| Compound | Space group | Case | Functional | Cell volume per atom [Å³/atom] | experiment |
|---|---|---|---|---|---|
| Heusler SnCo2Mn | - | - | r2SCAN+rVV10 | 13 | volume = 13.57 Å³/atom (diffraction) |
| AgTi | P-6m2 | - | r²SCAN | 17 | AgTi (P4/mmm): volume = 17.17 Å³/atom (diffraction) |
| Sn2Na5 | R-3m | - | GGA-PBEsol | 27 | - |
| ZnAlZr | I4mm | - | N12 | 17 | - |
| ordered AlAs0.5Sb0.5 | R3m | - | LDA | 25 | - |
| ZnGaAl | F-43m | - | GGA-PBEsol | 17 | - |
| Bi3Y3La3Te2Se | Cm | at 2 GPa | r²SCAN | 31 | - |
| TiLaN2 | P4/mmm | - | PET-OMat-S (machine-learned potential) | 15 | - |